DFT results

spinel cadmium indate, on the lattice of ZnIn2O4; PBE; computed VBM–CBM gap 1.25 eV
hexagonal AuYO$_2$ [P6$_3$/mmc], -1.5% biaxial strain in the (0001) plane; PBE; computed VBM–CBM gap 2.63 eV
tetragonal LiNa2SbI6 [P4/m]; r2SCAN; computed VBM–CBM gap 0.32 eV
TaWN2 [Pmm2], +0.75% biaxial strain in the (001) plane; r2SCAN; computed VBM–CBM gap 0.00 eV
orthorhombic SnGeS$_3$Se [Ima2], -1.5% biaxial strain in the (001) plane; r2SCAN+D3(BJ); computed VBM–CBM gap 0.41 eV
cubic SiGe$_7$ [P$\bar{4}$3m]; r2SCAN; computed VBM–CBM gap 0.50 eV
orthorhombic Cd$_2$Mg$_2$SeTe$_3$ [Amm2], +2% uniaxial strain along [001], other dimensions held; r2SCAN; computed VBM–CBM gap 1.55 eV
Be2YN2Cl [P-6m2], +1.6% biaxial strain in the (0001) plane; GLLB-SC; computed VBM–CBM gap 3.08 eV
orthorhombic Pb$_3$CdSTe$_3$ [Pmm2]; PBE; computed VBM–CBM gap 0.48 eV
orthorhombic AlInPAs [Pmm2]; PBEsol; computed VBM–CBM gap 1.03 eV
L12 SnPd$_3$, -0.5% uniaxial strain along [111]; rev-vdW-DF2; computed VBM–CBM gap 0.00 eV
GaInTe$_2$, 2D form; HSE06; computed VBM–CBM gap 2.15 eV
tetragonal In$_4$P$_3$As [P$\bar{4}$m2]; HSE06; computed VBM–CBM gap 0.93 eV
wurtzite gallium(III) phosphide [P6$_3$mc], +2.4% uniaxial strain along [11-20], other dimensions held; GW (G0W0@LDA); computed VBM–CBM gap 1.82 eV [experimental value: GaP (P63mc): band gap 2.19 eV (nanostructure, film, 10 K, photoluminescence excitation)]
MoSeTe [P-6m2]; r2SCAN+rVV10; computed VBM–CBM gap 0.69 eV
rhombohedral HgMgSe$_2$ [R3m], +1.6% biaxial strain in the (0001) plane, other dimensions held; HSE06@PBE; computed VBM–CBM gap 0.87 eV
YTi2Ga2Sb [P4mm], at 2 GPa; PBE; computed VBM–CBM gap 0.00 eV
10H-silicon carbide [P3m1], at 5 GPa; GFN1-xTB (tight binding); computed VBM–CBM gap 2.29 eV [experimental value: SiC (21R) at ambient pressure: band gap 2.85 eV (4 K, indirect, exciton energy gap (exciton binding energy not added))]
Ga2AlSb3 [I-4m2], -1% biaxial strain in the (001) plane; PBE+D3(BJ); computed VBM–CBM gap 0.46 eV
orthorhombic SnCo$_2$Si [Imm2], -3% biaxial strain in the (100) plane; LDA; computed VBM–CBM gap 0.00 eV
rhombohedral AlGaScInSe$_6$ [R3]; PBE; computed VBM–CBM gap 0.77 eV
tetragonal AlRuLa$_2$O$_6$ [P4/mmm], at 4.5 GPa; PBE; computed VBM–CBM gap 0.00 eV
orthorhombic FeAsO$_4$ (ferric arsenate) [Cmcm]; PBEsol; computed VBM–CBM gap 0.00 eV
trigonal HgCdSTe [P3m1], -1.5% biaxial strain in the (0001) plane; PBE0 (remark: doubtful: the run may have ended in a false, metastable or unconverged electronic or spin state); computed VBM–CBM gap 0.68 eV
rhombohedral GaAl$_3$O$_6$ [R3]; PBE+SOC; computed VBM–CBM gap 4.86 eV [experimental value: GaAl3O6 (alloy, R-3c): band gap 7.88 eV (film, XPS energy-loss onset)]
Ba2ScTaO6 [P4/mmm]; GW (G0W0@PBE); computed VBM–CBM gap 2.45 eV [experimental value: Ba2ScTaO6 (Fm-3m): band gap 4.66 eV (powder, diffuse reflectance)]
orthorhombic Nb$_7$HfC$_2$N$_6$ [Pmm2], -3.6% biaxial strain in the (100) plane, other dimensions held; r2SCAN; computed VBM–CBM gap 0.00 eV
tetragonal CdPbSTe [P4/mmm], at 2 GPa; PBEsol; computed VBM–CBM gap 0.00 eV
MoCrO6 [Amm2], +0.75% biaxial strain in the (001) plane; HSE06; computed VBM–CBM gap 2.79 eV
monoclinic Ga$_4$SeS$_3$ [Pm]; PBEsol+D3(BJ); computed VBM–CBM gap 1.69 eV
GeS2 [Ibam], -1.2% biaxial strain in the (001) plane; HSE06+D3(BJ); computed VBM–CBM gap 3.01 eV [experimental value: unstrained GeS2 (amorphous): optical gap 3.15 eV]
Li4VCO6 [C2]; PBE0; computed VBM–CBM gap 4.09 eV